{"formula": "C15 LaPt2", "sg": "Fd-3m, no. 227", "expt.": "volume 19.63 Å³/atom (diffraction)", "xc": "PET-MAD-S 1.6 (machine-learned potential)", "mean atomic volume [A^3/atom]": 20.0}
{"formula": "hexagonal Ti6AlSiC4", "sg": "P-6m2, no. 187", "case": "+2% uniaxial strain along [1-100]", "xc": "DFT-PBE", "average transverse strain [%]": -0.386}